Simulation summary

- AuNb7 (space group P4/mmm, No. 123): GFN1-xTB (tight binding) V/N 17.9 Å³/atom
- AgBaS2ScSe (space group Cmcm, No. 63): SevenNet-0 (machine-learned potential) V/N 24.1 Å³/atom
- S3W (space group P4/ncc, No. 130): PBEsol V/N 24.1 Å³/atom
- BeAg2SnS4 (space group I-42m): PBEsol V/N 20.5 Å³/atom
- BrClILi3 (space group Cc, No. 9), (100) biaxial strain, ε = -1.5%: PBEsol V/N 24.7 Å³/atom
- CdGaY (space group P63mc, No. 186), P = 4 GPa: WC V/N 20.6 Å³/atom
- wurtzite BeTe, P = 1 GPa: PET-OMat-S (machine-learned potential) V/N 22.4 Å³/atom
- Ba2BiO6Sc (space group Fm-3m, No. 225): WC V/N 14.6 Å³/atom
- Ag2Ga2Zn (space group P-3m1, No. 164): PBEsol V/N 17.6 Å³/atom
- BLaPtRh2 (space group P4/mmm, No. 123): r²SCAN-L V/N 16.1 Å³/atom
- Cd4SSe2Te (space group R3m, No. 160): PBEsol V/N 28.6 Å³/atom
- KLi2P (space group R-3m, No. 166): r²SCAN V/N 21.9 Å³/atom
- GaZn3 (space group R-3m, No. 166): GAM (remark: doubtful: it relaxed to a cell whose proportions differ from the given one's by over 8%) V/N 16.2 Å³/atom
- AlIn2Ir3 (space group P4/mmm, No. 123), (001) biaxial strain, ε = +1.2%: PET-OMat-S (machine-learned potential) V/N 16.2 Å³/atom
- Ti3MoCu2 (space group P4/mmm): HSEsol V/N 14.5 Å³/atom
- AgAuSc (space group I4mm, No. 107), uniaxial [110] strain of -2%: PBEsol V/N 17.7 Å³/atom
- CaTa2O6 (space group C2/m): PET-MAD-S 1.6 (machine-learned potential) V/N 13.7 Å³/atom; vs observed: CaTa2O6 (Pnma): volume = 12.41 Å³/atom (diffraction)
- As4Ga4InSb (space group R3m, No. 160): r²SCAN V/N 25.1 Å³/atom
- La2Y2O4TeSe (space group Amm2): r²SCAN V/N 20.0 Å³/atom
- Pb2Rh (space group Fm-3m, No. 225): OFR2 V/N 23.7 Å³/atom; vs observed: Pb2Rh (I4/mcm): volume = 21.64 Å³/atom (diffraction)
- Ga2InN4Sc (space group P3m1, No. 156), P = 4.5 GPa: LAK V/N 13.3 Å³/atom
- CGaZr3 (space group Pm-3m, No. 221): LDA V/N 17.3 Å³/atom
- Cl3MgRb (space group Pm-3m, No. 221), (110) biaxial strain, ε = +0.5%: PET-OMAD-S+D3(BJ) (machine-learned potential) V/N 23.8 Å³/atom; vs observed: unstrained Cl3MgRb (P63/mmc): volume = 25.54 Å³/atom (diffraction)
- MgZnRb2F6 (space group Fm-3m): PBEsol V/N 13.6 Å³/atom
- NbSi2Ti2 (space group P4/mbm, No. 127), uniaxial [110] strain of +3%: OFR2 V/N 15.4 Å³/atom
- Hf2S (space group P63/mmc, No. 194): HSE06 V/N 19.4 Å³/atom
- NH4At (space group Imm2): N12 V/N 18.1 Å³/atom
- HgMgS4Zn2 (space group P3m1, No. 156): PBEsol V/N 21.5 Å³/atom
- N2TeZr2 (space group P63/mmc, No. 194), (0001) biaxial strain, ε = +2%: r²SCAN V/N 17.2 Å³/atom
- Ta3W2Cu (space group P4/mmm): SOGGA11 V/N 16.9 Å³/atom
- Cu3InPd2 (space group P-62m, No. 189): PBEsol V/N 14.1 Å³/atom
- pyrite-type GeN2: LDA V/N 8.4 Å³/atom